| formula | space group | system | lab value | theory | remark | computed energy gap [eV] |
|---|---|---|---|---|---|---|
| Mn3Fe4Co2Ni | Pmmm | (110) surface, 4.0 Å film | - | DFT-HSE06 | - | 0.0 |
| Hf2SnS5Se | Cm | - | - | HSE06+D3 | - | 1.5 |
| AGS (AgGaS2) | Pmn21 | - | AgGaS2 (phase not stated): band gap 2.7 eV (single crystal, approximate) | DFT-HSE06 | - | 0.8 |
| Ta2Pd | Fmmm | (110) surface, 13.8 Å film | - | optB88-vdW | - | 0.0 |
| gallium(II) selenide (GaSe) | Fm-3m | - | GaSe (P-6m2): band gap 2.03 eV (300 K, quoted from Bube 1960) | DFT-HSE06 | - | 0.0 |
| CaSn2Bi2 | R-3m | (10-11) surface, 11.6 Å film | - | r²SCAN+D3(BJ) | - | 0.0 |
| HoNi2Ge2 | I4/mmm | - | - | HSEsol | not the ground state | 0.0 |
| AuHg2InS4 | Pmn21 | - | - | DFT-HSE06 | - | 1.6 |
| PdAuAgIn(100) | I-4m2 | 8.3 Å thick | - | DFT-HSE06 | - | 0.0 |
| TaIrCo | P63/mmc | - | - | HISS+SOC | - | 0.0 |
| Ag3Cu | - | film, in (110) orientation,, approximately 8 Å thick, {100} in cubic notation, with cadmium replacing the outermost silver | - | DFT-HSE06 | - | 0.0 |
| HfTi2Al4(101) | I4/mmm | 4.1 Å thick | - | DFT-r2SCAN | - | 0.0 |
| V3Mo | Cmcm | - | - | rev-vdW-DF2 | - | 0.0 |
| BaCaGa(101) | P4/nmm | 4.3 Å thick | - | DFT-HSE06 | - | 0.0 |
| MgPb3SnS5(11-20) | R3m | 8.1 Å thick | - | DFT-HSE06 | doubtful: the cells may differ in a second way, such as a distortion that only some of them made, so their differences needn't come from the stated change | 2.1 |
| Ti4Mo | I4/m | (101) surface, 8.7 Å film | - | DFT-HSE06 | - | 0.0 |